DFT-PBE predicts that zinc-blende InAs (F-43m, cubic) (uniaxially strained by -1.5% along [111]) has a strain-induced change in total energy of 1.602 meV/atom and an applied uniaxial stress (σ > 0 for tension) of -1.172 GPa.
DFT-r2SCAN gives orthorhombic CoTl₂Na₃O₄ (Pmn2₁, orthorhombic) a net magnetization of 0.40 μB/atom.
DFT (LDA) predicts that rhombohedral Ga₂ScYN₄ (R-3m, rhombohedral) has a calculated direct gap E_g,dir of 0.978 eV.
rigid-ion Morse (force field) predicts that trigonal Mg₂SiO₄ (P-3m1, trigonal) (biaxially strained by +3% in the (10-10) plane, cell otherwise fixed) (remark: without LO-TO splitting) has a highest Γ-point phonon frequency of 865 cm⁻¹. As measured, unstrained Mg2SiO4 (Fd-3m) has a highest zone-centre phonon of 834 cm⁻¹ (Raman).
DFT-PBEsol gives CuGaS2 (P3m1) (+2% biaxial strain in the (0001) plane) a lattice parameter a of 3.825 Å, a cell length c of 6.094 Å, a mass per unit volume of 4.245 g/cm^3, a maximum distance from S to its first-shell neighbors of 2.421 Å and an ε_⊥ (normal to the (0001) plane) of -1.186 %. In the lab, unstrained CuGaS2 (chalcopyrite, I-42d) shows a density of 4.38 g/cm³ (298 K).
DFT-PBEsol predicts that hexagonal SrLiP (P-62m, hexagonal) has a m_e* of 0.34 mₑ.
PBE+D3(BJ) gives rhombohedral Cu₃TeS₃Cl (R3m, rhombohedral) ((10-10)-plane biaxial strain: -1.6%) a m_e* of 0.35 mₑ.
PET-OMat-S (machine-learned potential) gives tetragonal NiCo₅Ru₂ (P4/mmm, tetragonal) an average volume per atom of 11.6 Å3/atom.
PET-MAD-S 1.6 (machine-learned potential) gives monoclinic GaIn₅Sb₆ (Cm, monoclinic) (remark: without LO-TO splitting) a highest Γ-point phonon frequency of 195 cm⁻¹.
LAK gives hexagonal Pd₂Si (P-62m, hexagonal) a density of states N(E) averaged over approximately E_F ± 0.2 eV of 0.217 states/eV per atom.
vdW-DF-cx gives tetragonal RhIr (P4/mmm, tetragonal) a lowest ω_opt(Γ) (< 0 if imaginary) of 172.8 cm⁻¹.
r²SCAN+rVV10 gives orthorhombic ordered Sn₀.₆₂₅Ge₀.₃₇₅O (Imm2, orthorhombic) a heat of formation of -1.31 eV atom⁻¹.
DFT-PBE gives orthorhombic Pb₅Al₂GaNi₂ (Imm2, orthorhombic) an average volume per atom of 24.5 Å3/atom.
DFT-r2SCAN gives monoclinic Hf₄CN₃ (C2/m, monoclinic) (C2/m-type order, 46% pairs of dissimilar atoms) a lattice parameter a of 10.18 Å, a b lattice parameter of 4.534 Å, a cell length c of 9.092 Å, a mass per unit volume of 13.59 g/cm^3, an average distance from each atom to its closest neighbor of 2.248 Å and an interaxial angle β in the conventional cell of 116.6 °.
PET-MAD-S 1.6 (machine-learned potential) predicts that orthorhombic Al₃YN₄ (Pmmm, orthorhombic) has a heat of formation of -1.33 eV atom⁻¹.
HSE06@PBE predicts that fluorite CdF2 (Fm-3m) has a calculated direct gap E_g,dir of 5.490 eV. Experimentally, it has a smallest direct gap of 8.7 eV.
DFT-PBEsol predicts that trigonal AlGa₅P₅Sb (P3m1, trigonal) (with the lattice vectors of Ga₅AlAs₅Sb) has an average distance from each atom to its closest neighbor of 2.457 Å and a P-site bond length averaged over the 4 nearest neighbours of 2.458 Å.
DFT-PBE gives trigonal Se (P3121) (remark: doubtful) an average volume per atom of 29.6 Å3/atom. As measured, it has a volume of 27.26 Å³/atom (diffraction).
SevenNet-l3i5 (machine-learned potential) predicts that orthorhombic Ge₂Si (Pmn2₁, orthorhombic) has a polycrystalline shear modulus in the Voigt-Reuss-Hill approximation of 35.42 GPa, an E_Hill of 91.59 GPa, an isotropic Poisson ratio (VRH) of 0.293, a hardness (Vickers, empirical estimate) of 5.348 GPa, a polycrystalline longitudinal elastic wave velocity v_l of 5.324 km/s and a polycrystalline transverse sound velocity of 2.881 km/s.
DFT-PBEsol predicts that cubic perovskite TiSnO₃ has a mass per unit volume of 5.999 g/cm^3, an average distance from each atom to its closest neighbor of 2.112 Å, a lattice parameter a of 3.902 Å and a Sn-site bond length averaged over the 12 nearest neighbours of 2.759 Å.
DFT (LDA) gives monoclinic GeSiN₂O (Cm, monoclinic) ((001)-plane biaxial strain: -1.5%) a calculated E_g of 3.69 eV.
EAM (force field) predicts that cubic AlAu₃ (Pm-3m, cubic) has a polycrystalline shear modulus in the Voigt-Reuss-Hill approximation of 26.21 GPa, an E_Hill of 73.85 GPa, an elastic modulus C11 of 156.4 GPa, an elastic modulus C12 of 124.8 GPa, an elastic modulus C44 of 36.76 GPa and an isotropic Poisson ratio (VRH) of 0.409.
DFT-PBE predicts that a sheet of Al2SeS (-1% biaxial strain in its plane) (remark: without LO-TO splitting) has a highest Γ-point phonon frequency of 471 cm⁻¹.
PBE+D3(BJ) gives trigonal Sn₃ZrSe₈ (P-3m1, trigonal) (uniaxially strained by +3% along [1-100]) a lattice parameter a of 7.803 Å, a cell length c of 5.902 Å, a mass per unit volume of 5.866 g/cm^3, an average distance from each atom to its closest neighbor of 2.714 Å, a distance from selenium to the closest atom in its first coordination shell of 2.707 Å and a maximum distance from Se to its first-shell neighbors of 2.775 Å.